PBEsol run on MnAuPd (I4mm) (remark: not the ground state) finished: energy of formation = -0.12 eV/atom
r2SCAN run on Gd₂NiZn₃ (Pmm2), +1.5% uniaxial strain along [010], other dimensions held finished: density of states within about 0.2 eV of the Fermi level = 0.677 states/eV per atom, spin polarisation near the Fermi level = 12.93 %, largest spin moment on one atom = 6.912 μB
HSE06@PBE run on In₃AlP₄ (Cm) finished: computed band gap = 1.87 eV; vs experiment: In3AlP4 (alloy, P63mc): band gap = 2.05 eV (nanostructure, 300 K, cathodoluminescence)
r2SCAN run on RhCu₂Al₄ (Cmmm), +2% biaxial strain in the (001) plane finished: volume = 14.6 Å³/atom